formula	symmetry	functional	remark	static ε_r	experimental value
scheelite-type lead molybdate	-	revPBE+D3	D3 may have made this false	27.5	static permittivity = 34 (tetragonal, in the basal plane)
trigonal selenium	-	r2SCAN	-	8.7	static permittivity = 8.5 (trigonal)
cubic lithium barium fluoride	#221	PBE0	-	15.6	static permittivity = 11.71 (cubic)
Sr2YTaO6	P21/c	r2SCAN+D4	-	25.8	Sr(Y0.5Ta0.5)O3 (alloy, perovskite): static permittivity = 28 (ceramic, microwave frequency)
wurtzite cadmium sulphide	-	HSE06+D3	-	8.2	static permittivity = 9.1 (hexagonal, 298 K)
orthorhombic perovskite terbium orthoferrite	-	r2SCAN+rVV10, with HSE06's ε∞	-	26.9	static permittivity = 21.7 (orthorhombic perovskite, single crystal, along c, 300 K, infrared reflectivity fit)
tetragonal barium tungstate	-	HSEsol	-	8.7	static permittivity = 8.1 (scheelite, ceramic, microwave frequency)
B1 rubidium iodide	-	PBE0	-	5.4	static permittivity = 4.91 (NaCl type)